formula	space group	case	method	result	experimental value
HgTe (mercury(II) telluride)	I-4m2	-	PET-OMat-S (machine-learned potential)	volume 29 Å³/atom	HgTe (F-43m): volume = 34.01 Å³/atom (diffraction)
CoGeH3	Cmcm	under 4 GPa	r2SCAN+rVV10	density of states within about 0.2 eV of the Fermi level 0.309 states/eV per atom	-
CdHgSTe	P3m1	+0.8% biaxial strain in the (0001) plane	Stillinger-Weber (force field)	energy relative to the unstrained cell 1.060 meV/atom; mean in-plane stress, positive in tension 0.731 GPa	-
FeCoPt2	Pmmm	-	EAM (force field)	shear modulus (Hill average) 61.55 GPa; Young's modulus (Hill average) 169.2 GPa; Poisson's ratio (Hill average) 0.374; longitudinal speed of sound in a polycrystal 4.333 km/s; transverse speed of sound in a polycrystal 1.942 km/s; elastic Debye temperature 278.5 K	-